Calculated properties

corundum V$_{2}$O$_{3}$ [R$\bar{3}$c], -3% biaxial strain in the (10-10) plane, other dimensions held / r2SCAN (remark: doubtful: the cells may be in different spin or electronic states, so their differences needn't come from the stated change) / density of states within about 0.2 eV of the Fermi level 0.269 states/eV per atom / spin polarisation near the Fermi level 34.62 % / largest spin moment on one atom 1.100 μB; vs experiment: unstrained V2O3 (R-3c): ordered moment 1.2 μB (for V)
trigonal Ga$_{2}$SeS [P$\bar{3}$m1] / PBE+D3(BJ) / shear modulus (Hill average) 20.15 GPa / Young's modulus (Hill average) 50.12 GPa / elastic constant C11 100.7 GPa / elastic constant C12 25.76 GPa / elastic constant C13 9.93 GPa
Nb2Mo2CN3 [P2/m], +1% uniaxial strain along [010] / SevenNet-0 (machine-learned potential) / energy relative to the unstrained cell 0.587 meV/atom / uniaxial stress, positive in tension 1.751 GPa
trigonal SiGe [P3m1] / WC / volume 21 Å³ per atom
2H-MoTe$_{2}$ [P6$_{3}$/mmc], +1.5% biaxial strain in the (0001) plane, other dimensions held / HSE06@PBE / calculated band gap 1.1 eV; vs experiment: unstrained MoTe2 (2H, P63/mmc): band gap 1.0 eV
TlI, freestanding sheet, +0.5% biaxial strain in its plane / r2SCAN / ionization energy 5.5 eV
LiNiOS [R3m], at 4 GPa / PBEsol / calculated band gap 0.0 eV
zinc-blende GaSb [F-43m] / PBE+D3 / volume 30 Å³ per atom
tetragonal In$_{2}$GaSbAs$_{2}$ [I$\bar{4}$m2] / PBE+D4 (remark: without LO-TO splitting) / highest zone-center phonon 237 cm⁻¹
ScGe2SbSe5, sheet, -1.5% biaxial strain in its plane / HSE06 / calculated smallest direct gap 0.974 eV
tetragonal Hg$_{2}$SSe [P4/mmm] / PBEsol / formation energy -0.1 eV per atom
NiAs-type MgTe [P63/mmc] / revPBE / volume 27 Å³ per atom; vs experiment: MgTe (P63mc): volume 33.00 Å³/atom (diffraction)
CrMnSb2 [Pnnm] / LDA (remark: doubtful: it includes the strain energy of another functional's geometry) / formation energy 0.2 eV per atom
trigonal Mg$_{2}$CaSb$_{2}$ [P$\bar{3}$m1] / WC / elastic constant C33 68.23 GPa / elastic constant C44 30.12 GPa / Poisson's ratio (Hill average) 0.229 / longitudinal speed of sound in a polycrystal 4.496 km/s / transverse speed of sound in a polycrystal 2.666 km/s / elastic Debye temperature 289.0 K; vs experiment: longitudinal speed of sound 4.33 km/s (polycrystal), transverse speed of sound 2.716 km/s (polycrystal)
hcp Au [P6$_{3}$/mmc] / EAM (force field) / bulk modulus 166 GPa; vs experiment: Au (Fm-3m): bulk modulus 173 GPa
hexagonal LiKSO$_{4}$ / PBE / static dielectric constant 6
rhombohedral NiCo$_{3}$Si$_{4}$ [R3], +3% uniaxial strain along [1-100] / GFN1-xTB (tight binding) / volume 12 Å³ per atom
orthorhombic CoFeB [Ima2], -3% biaxial strain in the (001) plane, other dimensions held / PBE / density of states within about 0.2 eV of the Fermi level 0.711 states/eV per atom / spin polarisation near the Fermi level -20.35 % / largest spin moment on one atom 1.952 μB / mean in-plane stress, positive in tension -19.87 GPa
orthorhombic Au$_{2}$Na$_{4}$SbAs [Amm2] / PET-MAD-S 1.6 (machine-learned potential) / volume 24 Å³ per atom
trigonal SnGe$_{6}$C [P3m1], +2% uniaxial strain along [0001] / GFN1-xTB (tight binding) / calculated band gap 0.0 eV
rhombohedral Hf$_{8}$O$_{13}$ [R$\bar{3}$], +0.8% biaxial strain in the (10-10) plane / PBE / volume 14 Å³ per atom
tetragonal Ba$_{8}$As$_{4}$OH$_{2}$ [I4/mmm] / PBEsol / bulk modulus 40 GPa
Ti2CaBaO6 [Imm2] / SevenNet-0 (machine-learned potential) (remark: without LO-TO splitting) / highest zone-center phonon 781 cm⁻¹
trigonal ZnMgO$_{2}$ [P3m1], +1% uniaxial strain along [0001] / PBEsol / mean transverse strain -0.315 %